First-principles data

vdW-DF2 gives trigonal CaW₂O₆ (P-31m) (remark: doubtful: it relaxed to a cell whose proportions differ from the given one's by over 8%) a calculated band gap of 0.00 eV.
optB86b-vdW predicts that tetragonal Hg₂Zn₅Te₇ (I-4m2) has a calculated band gap of 0.39 eV.
HSE06 hybrid DFT gives tetragonal CaScIn₆ (P4/mmm) a calculated band gap of 0.00 eV.
AM05 gives orthorhombic La₄Cu₄As₃P (Imm2) a calculated band gap of 0.00 eV.
HSE06 hybrid DFT gives rhombohedral ReB₃ (R-3m) a calculated band gap of 0.00 eV.
DFT-LDA gives cubic BaMgBiTaO₆ (F-43m) a calculated band gap of 1.42 eV.
DFT-LDA predicts that CeNiSi (P63/mmc) has a calculated band gap of 0.00 eV.
HSEsol predicts that tetragonal La₂AsN (P4/mmm) (+2.4% [110] uniaxial strain, lateral dimensions fixed) (remark: doubtful: the gap is so narrow that the bands may be crossed or inverted) has a calculated band gap of 0.12 eV.
TASK predicts that monoclinic C₆H₄BBrO₂ (C2/c) ((001) plane strained biaxially by -2.25%) has a calculated band gap of 4.63 eV.
HSE06 hybrid DFT gives cubic RbVN₂ (Fd-3m) (cell parameters taken from CsVN₂) a calculated band gap of 1.23 eV.
HSE03 predicts that rhombohedral ScCuS₂ (R-3m) has a calculated band gap of 2.18 eV. In experiments on ScCuS2 (P3m1), the band gap is 1.8 eV (optical absorption).
r²SCANh gives CuMn2InS4 (I-42m) (on the lattice of CuMn2InSe4) a calculated band gap of 1.80 eV.